Calculated properties

Calculations on Co2NiSi2 [R3m, rhombohedral] with PET-OMat-S (machine-learned potential) yield a Hill shear modulus of 69.51 GPa, a polycrystalline Young's modulus (Hill) of 186.4 GPa, an elastic constant C11 of 382.0 GPa, an elastic constant C12 of 172.1 GPa, an elastic constant C13 of 108.2 GPa and an elastic constant C33 of 266.1 GPa.
Calculations on L10 FeNi [P4/mmm, tetragonal] (+2.4% [001] uniaxial strain, lateral dimensions fixed) with WC yield a net magnetization of 1.59 μ_B/atom. Measurements on unstrained FeNi (alloy, Fm-3m) find a saturation moment per atom of 1.64 μB (magnetic induction).
Calculations on MgSnN2 [Cm, monoclinic] with DD-r2SCANH yield a computed E_gap of 1.83 eV. As measured, MgSnN2 (alloy, Fm-3m) has a band gap of 2.3 eV.
With PBEsol, we obtain for Cs2SnF6 [Fm-3m, cubic] a mass density of 4.376 g/cc, an average nearest-neighbor distance of 2.265 Å, a unit-cell edge length a of 9.113 Å and an average distance from the Sn site to its 6 nearest neighbors of 1.989 Å.
Calculations on Rb2NaFeBr6 [Fm-3m, cubic] (fixed Cs2NaFeBr6 cell) with HSE06 yield a net magnetization of 0.50 μ_B/atom.
With EAM (force field), we obtain for WPt4 [I4/m] (-1.2% biaxial strain in the (110) plane) a total energy per atom referenced to zero strain of 2.472 meV/atom and an average in-plane stress (σxx + σyy)/2 (tensile > 0) of -2.118 GPa.
With HSE06@PBE, we obtain for YGaN2 [C2/m] a computed minimum vertical band gap of 2.933 eV.
With r2SCAN, we obtain for LaCoSn [P4/nmm, tetragonal] (remark: doubtful) an elastic constant C44 of 19.91 GPa, an orbital moment m_orb of the most strongly magnetic element of 0.086 Bohr magnetons and a Voigt-Reuss-Hill Poisson ratio ν_VRH of 0.259.
Calculations on CO2 phase I (under 2 GPa) with r2SCAN+D3(BJ) yield an electron effective mass m* of 0.73 mₑ.
With PET-OMat-S (machine-learned potential), we obtain for Ta8In [I4/mmm] an average volume per atom of 18.7 Å³/atom.
Calculations on NbVI6 [P-31m] (+0.75% uniaxial strain along [11-20]) with rev-vdW-DF2 yield a mean density of states in a window of roughly ±0.2 eV centred on EF of 0.902 states/eV per atom, a spin polarisation of the electronic states near the Fermi level of 6.16 %, a maximum site-projected spin moment of 2.166 Bohr magnetons, a total energy per atom referenced to zero strain of 0.118 meV/atom and a longitudinal stress in uniaxial tension (+) or compression (−) of 0.166 GPa.
Calculations on MnFe3PtNi3 [Imm2, orthorhombic] (+1% equibiaxial strain in (001)) with r2SCAN yield a largest Fe–ligand distance in the first coordination shell of 2.655 Å and a lattice strain Δd/d0 of the (001) planes of -1.099 %.
Calculations on Ag2GeSTe2 [Cmc21, orthorhombic] (+1.6% [100] uniaxial strain, lateral dimensions fixed) with PBEsol yield a total energy per atom referenced to zero strain of 1.378 meV/atom and a longitudinal stress in uniaxial tension (+) or compression (−) of 1.091 GPa.
With r2SCAN, we obtain for FeIr3 [P63/mmc] (on the lattice of WIr3) a mean density of states in a window of roughly ±0.2 eV centred on EF of 1.029 states/eV per atom, a spin polarisation of the electronic states near the Fermi level of 47.57 % and a maximum site-projected spin moment of 3.243 Bohr magnetons.
With LDA, we obtain for Sn3Zn2SeTe4 [R3m, rhombohedral] (remark: doubtful: it includes the strain energy of another functional's geometry) a ΔEf of -0.24 eV atom⁻¹.
Calculations on Rb2N2F [C2/m, monoclinic] ([001]–[010] shear strain: +2.4%) with r2SCAN yield an average nearest-neighbor distance of 2.147 Å, a shortest Rb–X distance (X in the first shell) of 2.797 Å and a largest Rb–ligand distance in the first coordination shell of 3.205 Å.
Calculations on AuZn2 [Immm] with PET-OMat-S (machine-learned potential) (remark: doubtful) yield a compression modulus of 91 GPa.
With r2SCAN, we obtain for CeBiTe [P4/nmm, tetragonal] (-1.5% equibiaxial strain in (100)) (remark: doubtful: the cells may be in different spin or electronic states, so their differences needn't come from the stated change) a mean density of states in a window of roughly ±0.2 eV centred on EF of 0.892 states/eV per atom, a spin polarisation of the electronic states near the Fermi level of 75.35 % and a maximum site-projected spin moment of 0.844 Bohr magnetons.
With HSE06, we obtain for Ni2AuZn [P4/mmm, tetragonal] (under 7.5 GPa) (remark: doubtful: the cell isn't fully relaxed) a mean density of states in a window of roughly ±0.2 eV centred on EF of 0.265 states/eV per atom, a spin polarisation of the electronic states near the Fermi level of -39.83 % and a maximum site-projected spin moment of 0.492 Bohr magnetons.
Calculations on Nb3Pb2 [P4/mbm, tetragonal] with PET-OMat-S (machine-learned potential) (remark: without LO-TO splitting) yield a highest-frequency Γ mode without LO–TO splitting of 208 cm^-1.
With revTPSS, we obtain for InGa4P2Bi3 [Imm2, orthorhombic] a mean density of states in a window of roughly ±0.2 eV centred on EF of 0.094 states/eV per atom.
Calculations on Sn5STe4 [R-3m] (on the lattice of Ge5STe4) with r2SCAN yield a computed E_gap of 0.00 eV.
With HSEsol, we obtain for Pd2AuSn [P4/mmm, tetragonal] (remark: doubtful: it relaxed to a cell whose proportions differ from the given one's by over 8%) a Debye temperature derived from elastic moduli of 205.6 K.
With LAK, we obtain for Ba2SnSeS6 [Pmn21, orthorhombic] a harmonic average of the effective mass of holes over crystal directions of 0.636 mₑ.